Computed values

| crystal | symmetry | case | functional | remark | result | measured |
|---|---|---|---|---|---|---|
| Ge₂V₂Te₅ | P3̄m1 | (0001)-plane biaxial strain: -1.5%, cell clamped out of plane | rVV10 | - | mean nearest-neighbour (NN) spacing 2.847 Å; shortest bond length from Ge to its first coordination sphere 2.961 Å; maximum first-shell bond length around germanium 2.997 Å | - |
| Ga3AlO6 | R3 | - | PBE | - | atomic volume 9.7 Å³ per atom | - |
| ScKBr₄ | Cmmm | strained +3% in shear between [001] and [100] | PBE | - | theoretical minimum vertical band gap 2.399 eV | - |
| AlGa₅N₆ | R3 | -1.6% [0001] uniaxial strain | MACE-MPA-0 (machine-learned potential) | - | atomic volume 11.4 Å³ per atom | - |
| Al₆Au₅Pd | C2/m | - | vdW-DF | - | theoretical band gap 0.00 eV | - |
| RhPb2 | I4/mcm | - | r2SCAN | - | atomic volume 22.2 Å³ per atom | volume 21.64 Å³/atom (diffraction) |
| Al₂Ga₃InN₆ | Cm | +2% [010] uniaxial strain | MACE-MPA-0 (machine-learned potential) | - | strain energy 3.734 meV/atom; uniaxial stress (+ tensile, − compressive) 4.951 GPa | - |
| Si₃GeO₈ | C2 | strained +2.25% in shear between [010] and [001] | PBE+SOC | - | theoretical band gap 4.81 eV | - |
| TiHf₂Se₆ | Immm | - | MACE-MPA-0 (machine-learned potential) | doubtful: it relaxed to a cell whose proportions differ from the given one's by over 8% | atomic volume 22.2 Å³ per atom | - |
| W₄S₅Se₃ | P3m1 | - | PBE+D3(BJ) | - | length of lattice vector a 3.200 Å; lattice parameter c 24.76 Å; density 8.565 g/cm3; mean nearest-neighbour (NN) spacing 2.441 Å | - |
| FeMn₂Ge | Ama2 | -1.5% [001] uniaxial strain | PBE | - | magnetic moment 1.23 μB per atom | - |
| In3AlN2P2 | Cmm2 | - | PBEsol | doubtful | DOS within ~0.2 eV of E_F 0.066 states/eV per atom | - |